Calculations on GaAl2BN4 (Amm2, No. 38) with DFT (LDA) yield a calculated smallest valence-to-conduction band gap at the same k-point of 2.232 eV.
With PBE+D3(BJ), we obtain for ferroelectric orthorhombic HfO2 a heat of formation of -3.51 eV per atom. Experimentally, HfO2 (phase not stated) has a formation enthalpy of -271 kcal/mol (298 K).
Calculations on GaAlO3 (R-3, No. 148) with DFT-PBEsol yield a heat of formation of -2.55 eV per atom.
With PET-OMAD-S (machine-learned potential), we obtain for AuLiSe (P4/mmm, No. 123) a heat of formation of -0.31 eV per atom.
With GLLB-SC, we obtain for Cd6S4TeSe (R3) an electron effective mass of 0.14 m_e.
Calculations on Au (Fm-3m, No. 225) with DFT-PBE yield a DOS at EF of 0.293 states/eV per atom, a Fermi-surface average of vF of 13.28 10⁵ m/s, an isotropic shear modulus μ (Hill approximation) of 19.10 GPa, an E_Hill of 54.83 GPa, an elastic stiffness coefficient c44 of 27.45 GPa and a polycrystalline shear wave velocity of 1.023 km s⁻¹. Experiment gives Au (Fm-3m) a shear modulus of 28 GPa (hard), a Young's modulus of 80 GPa (fcc, 298 K), a C44 of 42 GPa (fcc, 298 K) and a transverse speed of sound of 1.2 km/s (polycrystal, 295 K).
Calculations on Cs2Se (Pnma, No. 62) with PBE+D3(BJ) yield a heat of formation of -1.34 eV per atom.
Calculations on rock-salt PbSe (Fm-3m, No. 225) (0.5 GPa) with DFT-PBEsol yield an a-axis length of 6.084 Å, a density of 8.439 g cm⁻³, an average distance from each atom to its closest neighbor of 3.042 Å, a min. Pb–1NN distance of 3.042 Å, a longest Pb–neighbour distance in the first coordination sphere of 3.042 Å and a volumetric strain of -0.917 %. Experimentally, PbSe (clausthalite, cubic, Fm-3m) at ambient pressure has a density of 8.1 g/cm³ (single crystal). Experimentally, PbSe (cubic, Fm-3m) at ambient pressure has a = 6.14 Å.
Calculations on HfW3Mo2N6 (P-3m1, No. 164) (under biaxial strain of -1% in the (0001) plane) with MACE-MPA-0 (machine-learned potential) yield a strain energy of 5.080 meV atom⁻¹ and an average in-plane normal stress (+ tensile, − compressive) of -8.120 GPa.
Calculations on Zn4Se3O (P-43m) with PBE+D4 yield a cell volume per atom of 19.8 Å³ per atom.
With CHGNet 0.3.0 (machine-learned potential), we obtain for ScGaO3 (Cm, No. 8) (under biaxial strain of -2.4% in the (010) plane) a strain energy of 10.08 meV atom⁻¹ and an average in-plane normal stress (+ tensile, − compressive) of -6.200 GPa.
With DFT-PBEsol, we obtain for Hf3Ti3N4O6 (Cm, No. 8) a heat of formation of -2.66 eV per atom.
Calculations on GeSi9 (I-4m2) (+1.6% uniaxial strain along [100]) with Tersoff (force field) yield a cell volume per atom of 20.4 Å³ per atom.
With rev-vdW-DF2, we obtain for VMoO5 (P4/n, No. 85) (+2.4% (001) biaxial strain, out-of-plane dimension fixed) a net magnetization of 0.10 Bohr magnetons per atom.
Calculations on SrCaNi4As4 (C2/m, No. 12) with DFT-PBE yield a density of states within about 0.2 eV of the Fermi energy of 0.510 states/eV per atom.
Calculations on TiSiO4 (F-43m) with AM05 yield a lowest ω_opt(Γ) (< 0 if imaginary) of 22.19 cm⁻¹, an orientationally averaged electronic relative permittivity εr,∞ of 2.598, a polarization-averaged long-wavelength refractive index of 1.612 and an optical birefringence (extraordinary minus ordinary) of 0.000.
With DFT-PBEsol, we obtain for CoNiSi4 (P4/mmm) (remark: without LO-TO splitting) a highest Γ-point phonon frequency of 432 cm⁻¹.
Calculations on NaAsNBr (R3m, No. 160) with PET-MAD-S 1.6 (machine-learned potential) yield an elastic stiffness coefficient c11 of -230.8 GPa, an elastic stiffness coefficient c12 of 388.7 GPa, an elastic stiffness coefficient c13 of 32.41 GPa, an elastic stiffness coefficient c33 of 101.9 GPa and an elastic stiffness coefficient c44 of 33.05 GPa.
With SCAN, we obtain for CrNb3S6 (P6322, No. 182) (ferromagnetic) a calculated band gap of 0.00 eV.
With DFT-PBEsol, we obtain for Ag2Se (Fm-3m) a calculated band gap of 0.00 eV. When Ag2Se (P212121) is measured, the band gap is 0.2 eV (polycrystal).
Calculations on Ca2GaGe (Amm2, No. 38) with DFT-PBEsol yield a heat of formation of -0.63 eV per atom.
Calculations on Ge3C (R3m) (at 12 GPa) with GFN1-xTB (tight binding) yield a DOS at EF of 0.123 states/eV per atom.
Calculations on In2AlAsSb2 (I-4m2, No. 119) with WC yield a cell volume per atom of 30.4 Å³ per atom.
With DFT-PBE, we obtain for Ta3Sb (Pm-3n, No. 223) a density of states within about 0.2 eV of the Fermi energy of 0.366 states/eV per atom.